DFT results

W7Mo [P-4m2] (+1.6% uniaxial strain along [001]) was studied in PET-OMAD-S (machine-learned potential), where its E_strained − E_unstrained equals 5.463 meV per atom and its σ_uniaxial (tensile > 0) equals 6.753 GPa.

Sr2BiTaO6 [Pmm2] was studied in PBE (remark: doubtful), where its CBM effective mass equals 2.19 m₀.

Within r2SCAN, SnC [R3m] (-1.5% biaxial strain in the (0001) plane) is found to have a theoretical E_g^dir of 0.981 eV.

A freestanding sheet of HfPtS4 was studied in rSCAN, where its ionization energy equals 6.51 eV.

Li5ZrNAs2 [P4/mmm] was studied in r2SCAN, where its C33 equals 214.7 GPa, its C44 equals 37.65 GPa, its Poisson's ratio (Hill) equals 0.210, its polycrystalline longitudinal elastic wave velocity v_l equals 6.062 km/s, its aggregate shear-wave velocity V_S equals 3.674 km/s and its Θ_D (elastic) equals 487.5 K.

Mo2WS9 [P-3m1] was studied in PBEsol, where its volume equals 24.9 Å^3/atom.

LiLaTa2O7 [I-4m2] was studied in r2SCAN, where its CBM effective mass equals 0.54 m₀.

When Al0.8In0.2N (alloy, P63mc) is measured, the band gap is 4.44 eV (film, in the basal plane, 300 K, spectroscopic ellipsometry). InAl4N5 [R-3m] (-2.25% biaxial strain in the (0001) plane) was studied in LDA (VWN), where its theoretical E_g^dir equals 3.232 eV.

Within rigid-ion Morse (force field), Ge3SiO8 [Pmm2] is found to have a ΔE relative to the Immm configuration of 0.420 meV per atom.

Ga4Te3S [P3m1] was studied in PET-OMat-S+D3(BJ) (machine-learned potential), where its heat of formation equals -0.36 eV atom⁻¹.

Y2InGaO6 [P-6m2] was studied in PBE, where its hole conductivity effective mass (directional harmonic mean) equals 1.178 m₀.

Within PET-OMat-S (machine-learned potential), SnGeSe2 [R-3m] (-1.5% biaxial strain in the (11-20) plane) is found to have a volume of 24.7 Å^3/atom.

Within PBEsol, γ-MgH2 (+2% biaxial strain in the (001) plane) is found to have a hole conductivity effective mass (directional harmonic mean) of 0.934 m₀, an E_strained − E_unstrained of 2.118 meV per atom and a ⟨σ_∥⟩ (tension positive) of 1.889 GPa.

In6WO12 [R-3] (-0.75% biaxial strain in the (0001) plane) was studied in MACE-MPA-0 (machine-learned potential), where its E_strained − E_unstrained equals 1.046 meV per atom and its ⟨σ_∥⟩ (tension positive) equals -1.758 GPa.

Mo3ReS8 [P-6m2] (at 0.5 GPa) was studied in GFN1-xTB (tight binding) (remark: doubtful: it relaxed to a cell whose proportions differ from the given one's by over 8%), where its near-Fermi-level density of states (DOS, window half-width ≈ 0.4 eV) equals 0.204 states/eV per atom.

Within PBE, Hf2Zr5N7 [R-3m] (-2.25% biaxial strain in the (0001) plane) is found to have a volume of 11.7 Å^3/atom.

Within PBEsol, SrBaTi2O6 [P4/mmm] is found to have a CBM effective mass of 0.56 m₀.

Within PET-MAD-S 1.6 (machine-learned potential), HfMo2N3 [Cm] is found to have a bulk modulus K of 269 GPa.

Within LDA, cubic HfO2 is found to have a CBM effective mass of 0.78 m₀.

Ti2N2O [Cmc21] was studied in PBEsol, where its bulk modulus K equals 104 GPa.

Within PBEsol, Zr3Ge3N8 [Imm2] (remark: doubtful) is found to have a hole conductivity effective mass (directional harmonic mean) of 0.825 m₀.

Within PBEsol, SnCdTe2 [P4/mmm] (remark: without LO-TO splitting) is found to have a maximum zone-center phonon frequency (no LO-TO splitting) of 106 cm-1.

Within PBEsol, Sc3InGaN5 [I4mm] (-0.5% uniaxial strain along [001]) is found to have an E_strained − E_unstrained of 0.280 meV per atom and a σ_uniaxial (tensile > 0) of -1.384 GPa.

Bi2Sb4Se2Te7 [C2/m] was studied in PBE0 (remark: doubtful: the step to a band edge, which was taken from another method's bands, may not hold here), where its theoretical electronic band gap equals 0.48 eV.

Within PBEsol, TaMnB2 [Amm2] (-0.75% biaxial strain in the (010) plane) is found to have a theoretical electronic band gap of 0.00 eV.

WP2 [Cmc21] (-2% uniaxial strain along [010]) was studied in PBE, where its near-Fermi-level density of states (DOS, window half-width ≈ 0.2 eV) equals 0.178 states/eV per atom, its E_strained − E_unstrained equals 7.217 meV per atom and its σ_uniaxial (tensile > 0) equals -7.717 GPa.

BSb [F-43m] was studied in PBEsol, where its mean electronic dielectric constant ε_∞ equals 11.37, its mean long-wavelength refractive index equals 3.371 and its optical anisotropy Δn (n_e − n_o) equals 0.000.

Within MACE-MPA-0 (machine-learned potential), GeTiCSn [Pmm2] (remark: doubtful: it relaxed to a cell whose proportions differ from the given one's by over 8%) is found to have a heat of formation of 0.25 eV atom⁻¹.

HgGe4S5 [I4/mmm] was studied in PET-OMat-S (machine-learned potential), where its volume equals 21.3 Å^3/atom.

beta-Sn3N4 was studied in PBE, where its heat of formation equals 0.44 eV atom⁻¹.

Within SevenNet-l3i5 (machine-learned potential), SiC [R-3m] (+1.6% uniaxial strain along [11-20]) is found to have an E_strained − E_unstrained of 2.568 meV per atom and a σ_uniaxial (tensile > 0) of 4.600 GPa.

RuNiCuAl [P4mm] was studied in WC, where its heat of formation equals -0.18 eV atom⁻¹.